[WC] TaRh in #51: ΔHf = -0.45 eV per atom
[r2SCAN] Zr8Pt2AgAu in #139, -2.4% biaxial strain in the (100) plane: DOS within ~0.4 eV of EF = 0.595 states/eV per atom, strain-induced change in total energy = 13.01 meV atom⁻¹, average in-plane stress (tensile positive) = -4.309 GPa
[HISS] Sc3N2 in #166: calculated VBM–CBM gap = 0.00 eV
[HSE06] Cs2Cu2Cl2IBr in #38, +4.5% uniaxial strain along [001], other dimensions held (remark: without LO-TO splitting): highest optical phonon frequency at Γ = 220 cm⁻¹
[r2SCAN] Li4HF3 in #221, +0.75% shear strain between [110] and [001]: softest optical mode frequency at q = 0 (negative if unstable) = 246.1 cm⁻¹, orientationally averaged electronic relative permittivity εr,∞ = 2.226, directionally averaged long-wavelength refractive index = 1.492
[PET-OMat-S (machine-learned potential)] La2Cu2Zn in #71: volume = 22.0 Å3/atom
[r2SCAN] SrNi2Si in #166: volume = 18.3 Å3/atom
[PBEsol] Cu3Sc2InO6 in C2/m (remark: doubtful: it relaxed to a cell whose proportions differ from the given one's by over 8%): vL (polycrystal) = 6.109 km/s, shear sound speed (polycrystalline) = 2.767 km/s, Debye temperature from elastic constants = 395.0 K
[PBEsol] BaBi2ZrO6 in #148 (remark: doubtful): orientationally averaged effective hole mass (harmonic average) = 1.376 m_0
[PBEsol] TaSi4C4Sn in #156: DOS within ~0.2 eV of EF = 0.390 states/eV per atom
[r2SCAN] C40 CrSi2, -3% biaxial strain in the (0001) plane (remark: without LO-TO splitting): highest optical phonon frequency at Γ = 522 cm⁻¹ [measured: unstrained CrSi2 (P6422): highest zone-centre phonon 456 cm⁻¹ (single crystal, 295 K, circularly polarised Raman)]
[HSE06+D3(BJ)] HfZr2S3Se3 in #156: softest optical mode frequency at q = 0 (negative if unstable) = 25.42 cm⁻¹
[LDA] RuAgGaAl in F-43m: DOS within ~0.2 eV of EF = 0.476 states/eV per atom, average vF = 6.313 10⁵ m/s
[r2SCAN] BaCu3Si in #160: ΔHf = -0.11 eV per atom
[HSE06] LiAgAl2S4 in I-4, on the lattice of LiAgAl2Se4: mean NN distance = 2.420 angstrom, mean bond length between the S site and its 4 nearest neighbours = 2.516 angstrom
[r2SCAN] ZrCuSn in #186, +1.5% biaxial strain in the (0001) plane, other dimensions held: DOS within ~0.2 eV of EF = 0.331 states/eV per atom, strain-induced change in total energy = 7.312 meV atom⁻¹, average in-plane stress (tensile positive) = 4.046 GPa